Computed values

Task: estimate the HSEsol result for the polar orthorhombic HfO₂(010) surface (space group Pca2₁, #29) (10.0 Å film).
Answer: ionisation energy 8.23 eV

Task: estimate the DFT (LDA) result for the AlB₃N₂P₂(010) surface (space group Cm, #8) (7.6 Å film).
Answer: ionisation energy 5.09 eV

Q: What does DFT (PBE) give for the LiAlS₂(112̄0) surface (space group R3m, #160) (3.8 Å film)?
A: The ionisation energy is 6.44 eV.

Q: What does HSE06@PBE give for the KNaF₂(112̄0) surface (space group R3̄m, #166) (8.7 Å film)?
A: The ionisation energy is 7.63 eV.

Task: estimate the LAK result for the hexagonal ZnS(101̄0) surface (16.7 Å film).
Answer: ionisation energy 6.41 eV
Experimentally, ZnS (phase not stated) has an ionisation energy of 7.5 eV.

Q: What does optB88-vdW give for a 2D form of WMoSe₄ (space group C2/m, #12) (1 layer)?
A: The ionisation energy is 5.34 eV.

Q: What does DFT (PBEsol) give for the chalcopyrite CuGaSe₂(110) surface (9.8 Å film)?
A: The ionisation energy is 5.17 eV.

Task: estimate the DFT (PBE) result for the HfZrO₄(100) surface (space group C2/m, #12) (17.7 Å film) (remark: doubtful: the cells may differ in a second way, such as a distortion that only some of them made, so their differences needn't come from the stated change).
Answer: ionisation energy 6.81 eV

Q: What does DFT (r2SCAN) give for the Sc₃InN₄(112̄0) surface (space group R3̄m, #166) (8.0 Å film)?
A: The ionisation energy is 3.80 eV.

Task: estimate the DFT (LDA) result for a 2D form of Bi₃SbTe₆ (space group Cm, #8) (1 layer).
Answer: ionisation energy 5.27 eV

Task: estimate the PBE+D3 result for a 2D form of Sb₂S₃ (space group R3̄m, #166) (3 layers).
Answer: ionisation energy 5.73 eV

Q: What does rev-vdW-DF2 give for the LiAgF₄(001) surface (space group P2₁/c, #14) (4.0 Å film)?
A: The ionisation energy is 8.71 eV.

Q: What does optB88-vdW give for the β-SiC(110) surface (7.7 Å film, hydrogen-capped)?
A: The ionisation energy is 5.36 eV.

Task: estimate the DFT (PBEsol) result for the HfTiO₄(010) surface (space group P2₁/m, #11) (7.7 Å film).
Answer: ionisation energy 7.45 eV

Task: estimate the DFT (PBEsol) result for the w-BN(112̄0) surface (space group P6₃mc, #186) (7.6 Å film).
Answer: ionisation energy 6.67 eV

Task: estimate the HSE06@PBE result for the rutile GeO₂(101) surface (space group P4₂/mnm, #136) (4.8 Å film).
Answer: ionisation energy 9.46 eV

Task: estimate the optB86b-vdW result for the (100) surface of rutile TiO2 (space group P42/mnm) (7.0 Å film).
Answer: ionisation energy 7.94 eV
Experiment gives TiO2 (P42/mnm) an ionisation energy of 8 eV ((110) face).

Task: estimate the DFT (PBE) result for the MgGeN₂(112̄0) surface (space group P3m1, #156) (9.7 Å film).
Answer: ionisation energy 4.85 eV

Task: estimate the MS2 result for a 2D form of Al₃BN₄.
Answer: ionisation energy 5.44 eV

Task: estimate the PBE+D3 result for the (11-20) surface of Sn2GeSi (space group R3m) (4.3 Å film, hydrogen-capped).
Answer: ionisation energy 4.73 eV

Task: estimate the revPBE+D3(BJ) result for the (11-20) surface of Al2NP (space group P3m1) (7.0 Å film).
Answer: ionisation energy 5.35 eV

Task: estimate the MS2 result for a sheet of CdCl2-type CoCl2 (space group R-3m) (2 layers).
Answer: ionisation energy 6.92 eV

Task: estimate the HSE06@PBE result for a sheet of In2SeS (space group Cm) (1 layer) (remark: doubtful).
Answer: ionisation energy 6.04 eV

Q: What does HSE06@PBE give for a 2D form of Ga₂TeSe (space group P3m1, #156) (2 layers) (remark: doubtful)?
A: The ionisation energy is 5.20 eV.